DFT results

compound; symmetry; case; theory; remark; result; measured
KLaZr2O6; I-42m; -; LAK; -; directional harmonic mean hole mass ⟨1/m_h*⟩⁻¹ 1.392 mₑ; -
hcp Ir; -; biaxially strained by -1% in the (0001) plane; PBE; -; minimum optical phonon frequency ω_min at the Γ point (imaginary modes negative) 118.0 cm^-1; -
Ga; Cmce; uniaxial strain ∥ [010]: +2%, transverse dimensions constant; LDA; without LO-TO splitting; top zone-centre optical mode 238 cm^-1; unstrained Ga (Cmce): highest zone-centre phonon = 246 cm⁻¹ (Raman scattering)
LiCl; F-43m; -; LDA; -; V/N 18.9 Å³ per atom; LiCl (Fm-3m): volume = 17.00 Å³/atom (diffraction)
SrTiO3; P6_3/mmc; under uniaxial strain of +2% in the [1-100] direction; r2SCAN; -; effective mass of electrons 0.71 mₑ; SrTiO3 (Pm-3m): electron mass = 1.5 mₑ (a cyclotron mass, at a low temperature, by quantum oscillations, on electron-doped single crystals)
In2Hf2O7; Fd-3m; external pressure of 6 GPa; r2SCAN; -; effective mass of electrons 0.24 mₑ; -
ordered GaP0.5As0.5; Pmn2_1; -; PBEsol; -; V/N 21.3 Å³ per atom; -
Se; Pm-3m; -; r2SCAN+D3(BJ); -; "density of states within about 0.2 eV of the Fermi energy 0.467 states/eV per atom; mean magnitude of the group velocity on the Fermi surface 16.78 10⁵ m/s; E − E(P3221) 211.8 meV atom⁻¹"; -
LaYAl2O6; R32; -; LDA; -; theoretical energy band gap 4.49 eV; -
Tl2TeI6; Fm-3m; -; HSE06@PBE; -; theoretical energy band gap 1.77 eV; Tl2TeI6 (P21/c): optical gap = 1.47 eV (optical)
CsCl-type TiCo; -; under uniaxial strain of -2.25% in the [111] direction; MEAM (force field); -; "E_strained − E_unstrained 6.329 meV atom⁻¹; uniaxial stress (tension positive) -7.350 GPa"; -
Pb4CCl4; I4/mmm; -; PET-OMAD-S (machine-learned potential); -; minimum optical phonon frequency ω_min at the Γ point (imaginary modes negative) -118.7 cm^-1; -
ordered Sn0.5Ge0.5N; I-42d; -; PBE; -; "lattice parameter along the a axis 5.581 Å; unit-cell parameter c 7.619 Å; ρ 6.140 g cm⁻³; ⟨d_NN⟩ 2.064 Å; shortest Ge–neighbor distance in the first coordination shell 1.897 Å; d_max from Ge to its first coordination shell 1.897 Å"; -
TiTaO4; P-4m2; -; LAK; -; net magnetic moment μ 0.17 Bohr magnetons per atom; -
ordered Na0.75Li0.25I; P-43m; -; PBE; doubtful; directional harmonic mean hole mass ⟨1/m_h*⟩⁻¹ 1.374 mₑ; -
InGa2N3; P3m1; -; PBEsol; -; "lattice parameter along the a axis 3.292 Å; unit-cell parameter c 16.21 Å; ρ 6.468 g cm⁻³; ⟨d_NN⟩ 1.971 Å; shortest Ga–neighbor distance in the first coordination shell 1.924 Å; d_max from Ga to its first coordination shell 1.996 Å"; -